Simulation summary

| Crystal | Space group | Case | Theory | Remark | Calculated Eg [eV] | lab value |
|---|---|---|---|---|---|---|
| Sn4S2SeTe | Pm | (001)-plane biaxial strain: -1% | HSE06@PBE | - | 0.60 | - |
| Cu2H2OS | Pm | - | PBE | doubtful: the gap is so narrow that the bands may be crossed or inverted | 0.02 | - |
| BaCsI3 | Pm-3m | - | PBE | - | 3.52 | - |
| C15 NaPt2 | Fd-3m | at 2.5 GPa | r2SCAN | - | 0.00 | - |
| famatinite-type Cu3AsSe4 | - | uniaxial strain ε = +1.5% along [100] | PBE | - | 0.00 | unstrained Cu3AsSe4 (I-42m): band gap 0.88 eV (298 K) |
| SnGeO4 | Pmn21 | - | GW (G0W0@PBE) | - | 2.09 | - |
| α-Bi2SeO5 | Aem2 | +1.6% biaxial strain in the (001) plane | PBE+D3(BJ) | - | 2.90 | - |
| NiRu2Ge2Si | P3m1 | under 6 GPa | PBE | - | 0.00 | - |
| ZrAl2SrO6 | R32 | - | r2SCAN | - | 4.05 | - |
| Zn2Ca | P6/mmm | (0001)-plane biaxial strain: +2% | rSCAN | - | 0.00 | - |
| YCs2AsSe | P-6m2 | - | PBEsol | - | 0.00 | - |
| Sc2AlN3 | R3 | on the lattice of Ga2AlN3 | HSE03 | - | 4.24 | - |
| TaBe12 | I4/mmm | - | LDA | - | 0.00 | band gap 0 eV (metallic, no gap) |
| kesterite-type CZTSe | - | - | r2SCAN | doubtful: the gap is so narrow that the bands may be crossed or inverted | 0.08 | band gap 1.0 eV (direct) |
| AlN | P63/mmc | - | LDA (VWN) | - | 1.82 | AlN (phase not stated): band gap 5.9 eV (298 K, listed as indirect) |
| Rb2Mg2SbBi | P4mm | uniaxial strain ε = +2% along [001] | PBE+SOC | - | 0.20 | - |
| cubic barium titanium oxide | Pm-3m | uniaxial strain ε = +0.5% along [110] | GLLB-SC | - | 3.76 | unstrained BaTiO3 (Pm-3m): band gap 3.41 eV (thermal gap from high-temperature equilibrium conductivity (above 600 C), conductivity minimum vs PO2) |
| Nb4AgLuO12 | P-1 | using the LuAgV4O12 cell parameters | PBEsol | - | 1.95 | - |
| Zr2SnSiO8 | P-42m | under 7.5 GPa | HSE06@PBE | - | 4.83 | - |
| PdNa2C2 | P-3m1 | - | HSE06 | - | 1.53 | smallest direct gap 2.09 eV (powder, diffuse reflectance) |
| spinel magnesium thioaluminate | - | - | LDA | - | 2.36 | MgAl2S4 (Pnma): optical gap 4.33 eV (at 13 K, by optical absorption, on a single crystal) |
| chalcopyrite copper gallium telluride | I-42d | - | PBEsol | - | 0.34 | band gap 1.24 eV (at about 300 K) |
| ReW2O9 | Cmmm | +1.5% [100] uniaxial strain, lateral dimensions fixed | LDA | - | 0.00 | - |
| SnSi2O6 | C222 | - | HSE06@PBE | - | 4.99 | - |